[r2SCAN] γ-Si3N4, +1.5% biaxial strain in the (001) plane: density = 3.958 g/cm³, mean distance to the nearest neighbour = 1.809 Å, shortest distance from Si to its first shell of neighbours = 1.786 Å, longest distance from Si to its first shell of neighbours = 1.900 Å, strain normal to the (001) plane = -1.052 % [experiment: unstrained Si3N4 (γ, Fd-3m): density = 3.93 g/cm³ (powder, X-ray density, X-ray diffraction)]
[PBEsol] ordered LiTa0.5Nb0.5O3 in Pmm2: density = 5.164 g/cm³, mean distance to the nearest neighbour = 1.934 Å, lattice constant a = 3.913 Å, lattice constant b = 7.826 Å, lattice constant c = 4.029 Å, mean distance from the Li site to its 12 nearest neighbours = 2.686 Å
[LDA] orthorhombic ZnSb in Pbca: density = 6.715 g/cm³, mean distance to the nearest neighbour = 2.604 Å, lattice constant a = 6.106 Å, lattice constant b = 7.588 Å, lattice constant c = 7.991 Å, mean distance from the Zn site to its 5 nearest neighbours = 2.672 Å [experiment: density = 6.33 g/cm³ (orthorhombic, 298 K), a = 6.205, b = 7.746, c = 8.103 Å (orthorhombic ZnSb, 300 K, powder XRD, on the paper's own axes)]
[r2SCAN] N1 Nb1 in I4_1md: density = 8.166 g/cm³, mean distance to the nearest neighbour = 2.219 Å, lattice constant a = 2.905 Å, lattice constant c = 10.31 Å, mean distance from the N site to its 6 nearest neighbours = 2.234 Å [experiment: N1 Nb1 (B1 (NaCl), Fm-3m): density = 8.43 g/cm³]
[LDA] Pb2BiTaO6 in I4/m: density = 10.32 g/cm³, mean distance to the nearest neighbour = 2.132 Å, lattice constant a = 5.822 Å, lattice constant c = 8.544 Å, mean distance from the Pb site to its 4 nearest neighbours = 2.580 Å
[LDA] Pb1 S6 Ta3 in P6_3/mcm: density = 7.584 g/cm³, mean distance to the nearest neighbour = 2.483 Å, lattice constant a = 5.699 Å, lattice constant c = 14.67 Å, mean distance from the Pb site to its 6 nearest neighbours = 2.866 Å [experiment: c = 14.84 Å (single crystal, single-crystal XRD of)]
[PBE] Ba1 In1 Sc1 Si2 in Cmmm: density = 4.652 g/cm³, mean distance to the nearest neighbour = 2.788 Å, lattice constant a = 10.98 Å, lattice constant b = 12.05 Å, lattice constant c = 3.812 Å, mean distance from the Sc site to its 6 nearest neighbours = 2.840 Å
[PBEsol] Co1 Fe2 Pt1 in Cmmm: density = 12.41 g/cm³, mean distance to the nearest neighbour = 2.578 Å, lattice constant a = 5.184 Å, lattice constant b = 7.214 Å, lattice constant c = 2.616 Å, mean distance from the Co site to its 12 nearest neighbours = 2.586 Å
[PBEsol] Al1 Bi2 O6 Ti1 in P4/mmm: density = 8.594 g/cm³, mean distance to the nearest neighbour = 2.067 Å, lattice constant a = 5.420 Å, lattice constant c = 3.873 Å, mean distance from the Bi site to its 12 nearest neighbours = 2.720 Å
[rev-vdW-DF2] AlAsNP in P3m1: density = 3.361 g/cm³, mean distance to the nearest neighbour = 2.103 Å, lattice constant a = 3.247 Å, lattice constant c = 7.948 Å, mean distance from the As site to its 3 nearest neighbours = 2.330 Å
[PBE] Nb6 P7 Ta1 in R-3m: density = 6.953 g/cm³, mean distance to the nearest neighbour = 2.529 Å, lattice constant a = 3.587 Å, lattice constant c = 61.43 Å, mean distance from the P site to its 6 nearest neighbours = 2.535 Å
[PBEsol] ScSbSe3 in R3m: density = 5.457 g/cm³, mean distance to the nearest neighbour = 2.668 Å, lattice constant a = 3.872 Å, lattice constant c = 28.38 Å, mean distance from the Sc site to its 3 nearest neighbours = 2.590 Å